Calculated properties

Task: estimate the LDA result for the (11-20) face of WC-type NbN (14.6 Å slab).
Answer: WF 4.32 eV
Measurements on NbN (phase not stated) find a work function of 3.92 eV.

Task: estimate the HSE06 result for the (110) surface of rock-salt InN (Fm-3m) (8.2 Å film).
Answer: WF 4.61 eV

Task: estimate the PBE result for the (0001) face of alpha-Ti (P63/mmc, hexagonal) (20.9 Å slab).
Answer: WF 4.42 eV
In experiments on it, the work function is 4.45 eV ((0001) face).

Q: What does WC give for the (100) face of orthorhombic Si2 Ta1 Ti1 (Immm, orthorhombic) (7.1 Å slab)?
A: The WF is 4.08 eV.

Task: estimate the PBE result for the (001) face of orthorhombic Nb1 Pd1 Si1 (Pnma, orthorhombic) (3.7 Å slab).
Answer: WF 4.20 eV

Task: estimate the PBEsol result for the (110) face of cubic Ni (Fm-3m, cubic) (9.8 Å slab).
Answer: WF 4.60 eV
Experimentally, it has a work function of 5.04 eV (fcc, single crystal, (110) face, photoemission).

Task: estimate the PW91 result for the (11-20) surface of θ-TaN (P-6m2) (8.8 Å film).
Answer: WF 4.48 eV
In experiments on TaN (phase not stated), the work function is 4.3 eV (film, approximate, gate metal).

Task: estimate the vdW-DF-cx result for the (111) face of awaruite (Ni3Fe) (8.2 Å slab).
Answer: WF 5.00 eV

Q: What does PBE give for the (010) surface of Ni2GeSi (P21/m) (3.4 Å film)?
A: The WF is 4.55 eV.

Q: What does PBEsol give for the (10-10) face of hexagonal N1 W1 (P63mc, hexagonal) (10.0 Å slab)?
A: The WF is 4.90 eV.
Experimentally, N1 W1 (phase not stated) has a work function of 5 eV.

Q: What does PBEsol give for the (100) face of orthorhombic Ge2 Ni1 Pd1 (Pmn21, orthorhombic) (5.3 Å slab)?
A: The WF is 4.45 eV.

Q: What does revPBE give for a (001) film of NiSi (about 8 Å thick, with Al for the outermost Si)?
A: The WF is 3.92 eV.